Mean speed of sound: calculated and measured

wurtzite CdSe. Calculations give 1.79 km/s with r2SCAN+rVV10. Experiment gives 1.831 km/s (polycrystal, 295 K, ultrasonic pulse-echo).

fcc Ni. Calculations give 3.81 km/s with r2SCAN. Measurements give 3.367 km/s (Debye average of CRC Handbook measured speeds).

rhombohedral Sb2Te3 (R-3m). Calculations give 1.98 km/s with r2SCAN+rVV10. In the lab it is 1.85 km/s (powder, 20 K, Debye average from the Debye level in nuclear inelastic scattering).